DFT results

formula	space group	case	expt.	theory	remark	mean atomic volume [Å³/atom]
Zr₂PdAu₃	No. 99	-	-	MACE-MPA-0 (machine-learned potential)	-	18.8
Li₂ThPbSe₄	No. 10	-	-	r2SCAN+SOC	-	25.5
BaPd₂Sn₂	No. 12	-	-	r2SCAN+SOC	-	25.3
Al₂TeSe₄	No. 87	-	-	PET-MAD-S 1.6 (machine-learned potential)	-	27.0
Heusler Co₂MnSb	-	-	-	DFT-PBEsol	-	13.0
Ga₂AlBP₄	No. 38	uniaxial strain ∥ [010]: -1.5%	-	MACE-MPA-0 (machine-learned potential)	-	18.4
In₃Se₂S₂	No. 12	-3% biaxial strain parallel to (001)	-	DFT-HSE06	-	23.1
KGaSiS₄	No. 82	-	-	vdW-DF2	-	26.4
NaSrInF6	P312	at 2.5 GPa	-	DFT-PBEsol	-	15.2
Ba₂AuO₂Br	No. 166	-	-	MACE-MPA-0 (machine-learned potential)	-	28.4
BaAl₂Ge₂	No. 139	-	volume 23.56 Å³/atom (diffraction)	BEEF-vdW	doubtful: it relaxed to a cell whose proportions differ from the given one's by over 8%	24.1
Ga₂Y₂BN₅	No. 44	-	-	DFT-HSE06	-	12.5
monoclinic hafnium oxide	-	+2% biaxial strain parallel to (010)	unstrained HfO2 (P21/c): volume 11.53 Å³/atom (diffraction)	DFT-PBEsol	-	11.5
AgCuHfSe₃	No. 63	-	-	PET-OMAD-S (machine-learned potential)	-	19.6
Na₂TlPSe₄	No. 121	external pressure of 4 GPa	-	PET-OMat-S (machine-learned potential)	-	25.4
Be₃Hg₅S₆Se₂	No. 156	-	-	DFT-PBEsol	-	21.6